DFT results

hexagonal ZnIrNb (P-62m) by r²SCAN -> calculated band-gap energy 0.00 eV
rhombohedral Pb2AgLiBr6 (R3) by r²SCAN -> electron effective mass 1.10 m_e
orthorhombic In4Au3 (Cmmm) by PET-OMAD-S (machine-learned potential) (remark: doubtful: it relaxed to a cell whose proportions differ from the given one's by over 8%; without LO-TO splitting) -> top zone-centre optical mode 156 cm⁻¹
orthorhombic NbCo2Si2 (Fmmm) by PET-OMat-S (machine-learned potential) -> ω_max(Γ) of the simulation cell 528.9 cm⁻¹
orthorhombic Na2Rb3I5 (Immm) by HSE06 -> calculated band-gap energy 4.34 eV
rhombohedral Ga5P2As2Sb (R3m), +1% equibiaxial strain in (10-10) by PBEsol -> lowest zone-center optical phonon frequency (negative if imaginary) 38.15 cm⁻¹
orthorhombic Mo9WNb2 (Immm) by HSE06 (remark: doubtful) -> ΔE_mix vs. Immm NbMo3 and Immm WMo3 -4.668 meV per atom
FePd3 (I4/mmm) by OFR2 -> D(E) averaged from about 0.2 eV below to about 0.2 eV above EF 0.636 states/eV per atom, mean carrier speed at the Fermi energy 3.234 10⁵ m/s, spin polarization near the Fermi level -41.03 %, highest spin moment of any atom 3.306 μ_B; vs expt.: FePd3 (ordered AuCu3 type, Pm-3m): ordered moment = 2.73 μB (for Fe)
monoclinic Al2In3SbS6 (C2/m) by PET-MAD-S 1.6 (machine-learned potential) (remark: without LO-TO splitting) -> top zone-centre optical mode 345 cm⁻¹
rhombohedral MoWO6 (R3m), under 4 GPa pressure by HSE06 -> cell volume per atom 13.6 Å³ per atom
monoclinic Cu2MgSiSeTe3 (Cm), +1.5% equibiaxial strain in (001) by PBEsol -> lowest zone-center optical phonon frequency (negative if imaginary) 44.89 cm⁻¹
orthorhombic Zn3Ag3Pd2CoSc3 (Imm2) by HSE06 -> cell volume per atom 16.7 Å³ per atom
LuNbS2O2 (C2) by SevenNet-l3i5+D3(BJ) (machine-learned potential) -> cell volume per atom 16.4 Å³ per atom
CsLi2N (P1) by PBEsol -> ΔHf -0.15 eV/atom
rhombohedral InZnPtBa (R3m) by PET-OMAD-S (machine-learned potential) -> lowest zone-center optical phonon frequency (negative if imaginary) 57.94 cm⁻¹
α-PbO2-type GeO2, +1.5% equibiaxial strain in (001) by r²SCAN (remark: without LO-TO splitting) -> top zone-centre optical mode 792 cm⁻¹; vs expt.: unstrained GeO2 (rutile-type, P42/mnm): highest zone-centre phonon = 873 cm⁻¹ (300 K, micro-Raman spectroscopy)